Benchmark for K3NO3 (I4cm)

Lattice constant c
- calculated, r2SCAN meta-GGA: 10.37 Å
- measured: 10.463 Å (diffraction)

Volume
- calculated, GGA-PBE: 20.16 Å³/atom
- calculated, r2SCAN meta-GGA: 18.97 Å³/atom
- measured: 19.74 Å³/atom (diffraction)

Lattice constant a
- calculated, r2SCAN meta-GGA: 7.157 Å
- measured: 7.269 Å (diffraction)